Simulation summary

According to HSE06 hybrid DFT, monoclinic ordered ZnSnAs0.5P1.5 (space group C2) has a calculated least direct gap of 1.40 eV, a calculated band gap with spin-orbit coupling of 1.36 eV, a density of 4.75 g/cm³ and an energy above competing phases of 3 meV/atom. At the HSE06 hybrid DFT level, rutile GeO2 shows a calculated least direct gap of 3.65 eV and a calculated band gap with spin-orbit coupling of 3.65 eV. Experimentally, it has a band gap of 4.68 eV (rutile, 10 K, optical absorption) and a band gap of 4.68 eV (rutile). At the HSE06 hybrid DFT level, Cr2SiO4 (space group Fddd) shows a calculated least direct gap of 4.17 eV. According to HSE06 hybrid DFT, tetragonal Ag2BeSnS4 (space group I-42m) has a calculated least direct gap of 1.46 eV. At the HSE06 hybrid DFT level, tetragonal ordered Mg0.2Hg0.8Se (space group I-4m2) shows a calculated least direct gap of 0.41 eV. According to HSE06 hybrid DFT, thorite (ThSiO4) has a calculated least direct gap of 7.03 eV. According to HSE06 hybrid DFT, monoclinic Ca2NdNbO6 (space group Pc) (remark: 4f levels left out) has a calculated least direct gap of 5.38 eV. At the HSE06 hybrid DFT level, tetragonal ordered BeSe0.5S0.5 (space group P-4m2) shows a calculated least direct gap of 3.62 eV. At the HSE06 hybrid DFT level, double perovskite Sr2CuTeO6 shows a calculated least direct gap of 3.55 eV. According to r²SCAN+U, 8H-BaMnO3 (space group P63/mmc) has a calculated least direct gap of 2.39 eV. At the HSE06 hybrid DFT level, orthorhombic CsMgSbTe3 (space group Cmc21) shows a calculated least direct gap of 1.14 eV. According to HSE06 hybrid DFT, triclinic Cu2ZnSiSe2S2 (space group P1) has a calculated least direct gap of 2.41 eV, a density of 4.63 g/cm³ and an energy above competing phases of 5 meV/atom. According to r²SCANh, BaNb6O16 (space group Amm2) has a calculated least direct gap of 3.65 eV, a calculated band gap with spin-orbit coupling of 2.92 eV, a density of 5.25 g/cm³ and an energy above competing phases of 23 meV/atom. At the HSEsol level, monoclinic Tl2CS3 (space group C2/c) shows a calculated least direct gap of 2.52 eV, a calculated band gap with spin-orbit coupling of 2.42 eV, a density of 5.65 g/cm³ and an energy above competing phases of 114 meV/atom. According to r²SCANh, monoclinic Mg2HgSe3 (space group Cc) has a calculated least direct gap of 2.27 eV, a calculated band gap with spin-orbit coupling of 2.17 eV, a density of 4.96 g/cm³ and an energy above competing phases of 11 meV/atom. According to r²SCANh, thiospinel MgCr2S4 has a calculated least direct gap of 2.69 eV, a density of 3.23 g/cm³ and an energy above competing phases of -36 meV/atom. At the HSE06 hybrid DFT level, tetragonal Zn2SiS4 (space group I-4) shows a calculated least direct gap of 3.97 eV, a density of 3.34 g/cm³ and an energy above competing phases of 42 meV/atom. At the HSE06 hybrid DFT level, Mg2CdO3 (space group P-3m1) shows a calculated least direct gap of 3.83 eV. At the r²SCAN+U+rVV10 level, hexagonal MoI3 (space group P63/mcm) shows a calculated least direct gap of 2.25 eV and a calculated band gap with spin-orbit coupling of 1.90 eV. According to HSEsol, chalcopyrite BeSnAs2 has a calculated least direct gap of 1.43 eV, a calculated band gap with spin-orbit coupling of 1.14 eV, a density of 5.33 g/cm³ and an energy above competing phases of -66 meV/atom. According to HSE06 hybrid DFT, tetragonal RbLiMnTe2 (space group I-4m2) has a calculated least direct gap of 3.07 eV. According to HSE06 hybrid DFT, orthorhombic Ca3Sn2O7 (space group Cmc21) has a calculated least direct gap of 4.52 eV, a calculated band gap with spin-orbit coupling of 4.50 eV, a density of 5.00 g/cm³ and an energy above competing phases of 22 meV/atom. According to r²SCANh, orthorhombic K3MoO4 (space group Pmn21) has a calculated least direct gap of 1.59 eV, a calculated band gap with spin-orbit coupling of 1.50 eV, a density of 2.75 g/cm³ and an energy above competing phases of 40 meV/atom. According to HSE06 hybrid DFT, orthorhombic ordered Mg0.5Zn0.5Se (space group Pmn21) has a calculated least direct gap of 2.89 eV, a calculated band gap with spin-orbit coupling of 2.76 eV, a density of 4.16 g/cm³ and an energy above competing phases of 12 meV/atom.